DFT results

| Formula | Space group | System | Functional | Volume [Å³/atom] | experiment |
|---|---|---|---|---|---|
| LuHfSbO6 | P-31c | - | r2SCANh | 12.8 | - |
| Li2ZrSiO5 | P4/nmm | - | DFT (r2SCAN) | 10.9 | - |
| anatase TiO2 | I41/amd | - | DFT (r2SCAN) | 11.4 | volume 12.01 Å³/atom (diffraction) |
| CaPt2Al | P63/mmc | - | DFT (r2SCAN) | 19.3 | - |
| CsWOF5 | Cm | - | r2SCAN+rVV10 | 17.8 | - |
| Y12Co6Pb | Im-3 | - | DFT (r2SCAN) | 24.3 | - |
| MgNiSi2O6 | C2/c | - | r2SCAN+U | 10.0 | - |
| MoBe2B | R-3m | - | DFT-PBE | 9.0 | - |
| BaSiN2 | Cmce | - | r2SCAN+rVV10 | 15.1 | volume 15.09 Å³/atom (150 K, diffraction) |
| CsCuTe | Cmcm | - | DFT-PBE | 42.8 | - |
| RuZn2H6 | Fm-3m | - | DFT (r2SCAN) | 7.5 | - |
| cubic CsGeI3 | - | - | r2SCAN+rVV10 | 40.6 | CsGeI3 (R3m): volume 42.79 Å³/atom (293 K, diffraction) |
| ThMnCuGe2 | I-4m2 | - | DFT (r2SCAN) | 18.3 | - |
| Cs2CoBr4 | Pnma | - | r2SCAN+U+rVV10 | 36.8 | - |
| NaCuO | I4/mmm | - | r2SCAN+rVV10 | 14.6 | volume 15.27 Å³/atom (diffraction) |
| MgNiGa | P63/mmc | nonmagnetic calculation | DFT (r2SCAN) | 14.4 | - |